First-principles data

Task: estimate the MACE-MPA-0 (machine-learned potential) result for monoclinic cobalt palladium nickel silicide CoPd₂NiSi₄ (space group Pm).
Answer: E_f -0.50 eV/atom

Q: What does vdW-DF2 give for trigonal Se (space group P3₁21) (uniaxial strain ∥ [112̄0]: +4.5%, transverse dimensions constant)?
A: The me* is 0.23 m_0.

Task: estimate the DFT (PBEsol) result for tetragonal calcium manganese oxide CaMnO₂ (space group P4/mmm) (↑↑↓↓).
Answer: density of electronic states g(E) within roughly 0.4 eV on either side of the Fermi level 0.251 states/eV per atom, largest local spin magnetic moment μ_spin 3.001 μB and energy difference ΔE with respect to the FM-initialised solution -35.64 meV per Mn atom

Task: estimate the PBE0-1/3 result for orthorhombic strontium platinum oxide Sr₂PtO₄ (space group Cmmm).
Answer: calculated Eg 4.21 eV

Q: What does DFT (r2SCAN) give for Cd2HgZn2Te5 (space group I-4m2) (on the lattice of Mg2HgZn2Te5)?
A: The calculated min. direct gap is 0.985 eV.

Task: estimate the optB86b-vdW result for tetragonal Y₃Fe₂B₂N₃ (space group I4/mmm) (AFM, alternating (101) planes) (remark: doubtful: it includes the strain energy of another functional's geometry).
Answer: energy difference E − E(FM start) 117.7 meV per Fe atom

Task: estimate the SevenNet-0 (machine-learned potential) result for orthorhombic barium yttrium aluminum oxide BaYAlO₄ (space group Imma).
Answer: E_f -2.89 eV/atom

Q: What does DFT (r2SCAN) give for Nb2AlN (space group P63/mmc) (-1.2% biaxial strain in the (10-10) plane)?
A: The density of electronic states g(E) within roughly 0.2 eV on either side of the Fermi level is 0.254 states/eV per atom, the strain energy per atom is 4.511 meV atom⁻¹ and the avg. in-plane stress (+ = tension) is -4.462 GPa.

Q: What does r2SCAN0 give for triclinic Ag₂Al₂S₂TeSe (space group P1) (P1 configuration, 58% heteroatomic pairs) (remark: doubtful: it includes the strain energy of another functional's geometry)?
A: The relative energy taking the P1 atomic ordering with 67% unlike-species pairs as zero is 82.23 meV atom⁻¹.

Q: What does hybrid DFT (HSE06) give for monoclinic Zn₂Si₂As₃Sb (space group C2)?
A: The calculated Eg is 1.40 eV.

Task: estimate the MS-PBEl result for orthorhombic Ta₄CoCu₃Al₄ intermetallic (space group Amm2).
Answer: calculated Eg 0.00 eV

Task: estimate the GLLB-SC result for hexagonal Mg₂ZnBN₃ (space group P6₃/mmc).
Answer: me* 0.25 m_0

Q: What does B3PW91 give for ZrPt2S6 (space group C2/m)?
A: The calculated Eg is 2.07 eV.

Q: What does hybrid DFT (HSE06) give for cubic NiCuGaAl intermetallic (space group F4̄3m)?
A: The average volume per atom is 12.5 Å³ per atom.

Q: What does r2SCAN50 give for chalcopyrite AgGaSe₂ (space group I4̄2d)?
A: The optical absorption threshold at 10 per micron is 4.464 eV, the reflectance at 589 nm is 16.04 %, the index of refraction n for 589 nm light is 2.336, the 589 nm extinction coefficient is 0.000, the index of refraction n for 193 nm light is 2.865 and the 193 nm extinction coefficient is 1.076.
When it is measured, the refractive index is 2.8 (chalcopyrite).

Task: estimate the MS0 result for trigonal cesium lithium vanadium iodide Cs₂LiVI₆ (space group P3̄m1) (+2% [0001] uniaxial strain).
Answer: net spin moment 0.20 μ_B/atom

Task: estimate the vdW-DF-cx result for hexagonal iridium germanide IrGe (space group P6₃/mmc) (remark: doubtful: it includes the strain energy of another functional's geometry).
Answer: total-energy difference E − E_Pnma 70.85 meV atom⁻¹

Q: What does evGW0@r2SCAN give for monoclinic Sc₂Ge₂O₇ (space group C2/m) (9 GPa)?
A: The calculated min. direct gap is 7.373 eV.

Q: What does r2SCAN+D3(BJ) give for TiSOCl6 (space group P-1) (at 2 GPa)?
A: The lattice parameter a is 5.844 Å, the lattice constant b is 7.254 Å, the c-axis length is 10.47 Å, the theoretical density is 2.624 g/cc, the mean NN distance is 2.027 Å and the shortest Ti–neighbor distance in the first coordination shell is 2.177 Å.
In the lab, TiSOCl6 (P-1) shows a = 6.179, b = 7.675, c = 10.714 Å (140 K, X-ray diffraction, on the paper's own axes).

Task: estimate the DFT (r2SCAN) result for hexagonal lanthanum gold mercury silicide La₂AuHgSi₂ (space group P6̄m2).
Answer: theoretical density 8.362 g/cc, mean NN distance 2.777 Å, lattice parameter a 4.374 Å, c-axis length 8.769 Å and mean Hg-site bond distance (CN = 3) 2.525 Å

Q: What does DFT (r2SCAN) give for trigonal Ag₇Sn₂ intermetallic (space group P3̄m1)?
A: The average volume per atom is 18.8 Å³ per atom.

Q: What does r2SCAN+rVV10 give for monoclinic CoTeCl (space group C2/m)?
A: The E_f is -0.52 eV/atom.

Task: estimate the hybrid DFT (HSE06) result for tetragonal iron iridium nickel germanide Fe₄IrNiGe₂ (space group P4̄m2).
Answer: net spin moment 1.49 μ_B/atom

Task: estimate the HSE06+D3(BJ) result for rhombohedral Sb₃Te₄ (space group R3̄m).
Answer: density of electronic states g(E) within roughly 0.2 eV on either side of the Fermi level 0.398 states/eV per atom

Q: What does DFT (PBEsol) give for tetragonal Ba₂Hg₂AsSbF₂ (space group P4mm)?
A: The E_f is -1.75 eV/atom.

Task: estimate the DFT-LDA result for orthorhombic barium nickel germanide BaNiGe₂ (space group Cmcm).
Answer: E_f -0.54 eV/atom

Task: estimate the SCAN0 result for tetragonal Ba₂AgSbO₆ (space group I4/m) (-2.4% [001] uniaxial strain).
Answer: calculated Eg 2.78 eV

Task: estimate the r2SCAN+rVV10 result for CrGaSe3 (space group P21/m) (spins alternating (010) planes).
Answer: theoretical density 5.115 g/cc and mean NN distance 2.423 Å

Task: estimate the LAK result for hcp Ru (space group P6₃/mmc).
Answer: average volume per atom 14.1 Å³ per atom
Experiment gives it a volume of 13.55 Å³/atom (diffraction).

Q: What does r2SCAN+rVV10 give for trigonal TiSn₂S₂Se₄ (space group P3m1) (3 GPa)?
A: The median of the optical transition energies is 3.302 eV.

Task: estimate the EAM (force field) result for monoclinic CoCu₅ intermetallic (space group P2/m).
Answer: softest optical mode frequency at q = 0 (negative if unstable) 92.41 cm⁻¹

Q: What does LAK give for monoclinic titanium platinum telluride TiPtTe₄ (space group P2/m) (1.5 GPa)?
A: The density of electronic states g(E) within roughly 0.2 eV on either side of the Fermi level is 0.484 states/eV per atom.